PET-OMAD-S (machine-learned potential) run on tetragonal Sr2ZrTiO6 (P4/mcc), ε_biax = +3% in the (001) plane finished: energy relative to the unstrained cell = 20.02 meV/atom, mean in-plane stress, positive in tension = 8.059 GPa
r2SCAN run on monoclinic Sn3Si2GeO12 (P2), at 10 GPa (remark: doubtful) finished: hole mass (harmonic mean over directions) = 5.747 m_e
HSE06@PBE run on tetragonal barium tungstate (I4_1/amd) finished: calculated band gap = 6.2 eV
EAM (force field) run on orthorhombic TaMoCo4Ni2 (Amm2), ε_biax = +1.6% in the (010) plane finished: volume = 12 Å³/atom
PBEsol run on ZnPb (P-6m2) (remark: without LO-TO splitting) finished: highest zone-center phonon frequency = 142 cm-1
HSE06@PBE run on hexagonal WMo3S8 (P-6m2) finished: calculated smallest direct gap = 2.091 eV
PBE run on orthorhombic In2SeS (Pmn2_1), ε_biax = +0.8% in the (001) plane finished: hole mass (harmonic mean over directions) = 0.676 m_e, energy relative to the unstrained cell = 0.363 meV/atom, mean in-plane stress, positive in tension = 0.291 GPa
LDA run on tetragonal HgPbTe2 (P-4m2) (remark: without LO-TO splitting) finished: highest zone-center phonon frequency = 121 cm-1
SevenNet-0 (machine-learned potential) run on cubic Pt2WGa (Fm-3m) finished: lowest optical phonon at the zone centre (negative if imaginary) = -38.73 cm⁻¹
PBEsol run on HgCdS2 (P4/mmm) finished: formation energy = -0.3 eV/atom
PBE run on hcp titanium finished: volume = 17 Å³/atom; vs experiment: volume = 17.64 Å³/atom (diffraction)
PBE run on WRe2S3Se3, two-dimensional crystal, isotropic in-plane strain of +1% finished: energy relative to the unstrained cell = 2.425 meV/atom, mean in-plane stress, positive in tension = 1.258 N/m
PBE+D3(BJ) run on rhombohedral LiHAs2O6 (R32) (remark: doubtful) finished: calculated smallest direct gap = 0.955 eV
PET-MAD-S 1.6 (machine-learned potential) run on monoclinic MgZnSi2N4 (Pc) finished: volume = 10 Å³/atom
r2SCAN run on trigonal TiSiC2 (P3m1), ε_biax = -1% in the (0001) plane finished: calculated band gap = 1.3 eV
HSE06@PBE run on monoclinic BaPO3 (P2_1/c), +3% axial strain in the [100] direction finished: calculated band gap = 6.5 eV
PBE run on rhombohedral Au5Cu (R32) finished: formation energy = 0.0 eV/atom
PBEsol run on monoclinic NiCu5 (C2/m), ε_biax = -1.5% in the (001) plane finished: longest distance from Ni to its first shell of neighbours = 2.522 Å, strain normal to the (001) plane = 1.073 %
PBE+D3 run on tetragonal aluminum arsenate (I-4), -3% axial strain in the [001] direction finished: calculated band gap = 4.6 eV
LDA run on trigonal SnReS4 (P3m1), at 1.5 GPa finished: density of states within about 0.2 eV of the Fermi level = 0.499 states/eV per atom, spin polarisation near the Fermi level = 56.59 %, largest spin moment on one atom = 0.658 μB
rev-vdW-DF2 run on rhombohedral Hf3Ti2N5 (R-3m) finished: calculated band gap = 0.0 eV
PBE run on rhombohedral Fe3PbSn (R-3m) finished: density of states within about 0.2 eV of the Fermi level = 0.568 states/eV per atom, largest spin moment on one atom = 2.234 μB
PBEsol run on tetragonal Sr3HfTiO7 (I4mm) finished: mean electron effective mass = 0.65 m_e
MACE-MPA-0 (machine-learned potential) run on hexagonal TiNbN2 (P-6m2) finished: volume = 10 Å³/atom